Computed values

PaMoO5 (C2/c) | HSE06 hybrid DFT | calculated minimum direct band gap: 1.15 eV | calculated band gap in the presence of spin-orbit coupling: 1.10 eV | crystallographic density D_x: 6.98 g cm⁻³ | decomposition energy (negative if stable): 75 meV atom⁻¹
MnP-type FeAs (Pnma) | r2SCAN meta-GGA | bulk modulus: 95 GPa; vs experimental value: bulk modulus 113.5 GPa (orthorhombic MnP-type, powder, 300 K, x-ray diffraction in diamond anvil cell)
chalcopyrite BeSnAs2 | strained cells' levels (r2SCAN, without spin-orbit coupling) | conduction-band deformation potential: 1.6 eV
Pb2HfZrO6 (R3) | r2SCAN meta-GGA | net magnetic moment μ: 0.0 Bohr magnetons per atom
Zr2Rh3Pd3 (Pmmm) | r2SCAN meta-GGA | largest local moment: 0.34 Bohr magnetons | saturation magnetic polarisation J_s: 0.10 T | abs(P(E_F)): 9 % | energy gain of the FM state over the most stable alternative spin configuration: 4 meV per magnetic atom
A15 V3Ge (Pm-3n), (210) surface | r2SCAN meta-GGA | surface formation energy: 2.3 J m-2
Cr4GaAlC2 (P-6m2) | r2SCAN, Reuss's bound at 300 K | bulk modulus (Reuss bound) at 300 K calculated with r²SCAN: 150.3 GPa
Mg4Rh7P6 (Im-3m) | r2SCAN+rVV10, with independent particles | k (film, λ = 365 nm): 2.77 | n_film(365 nm): 2.19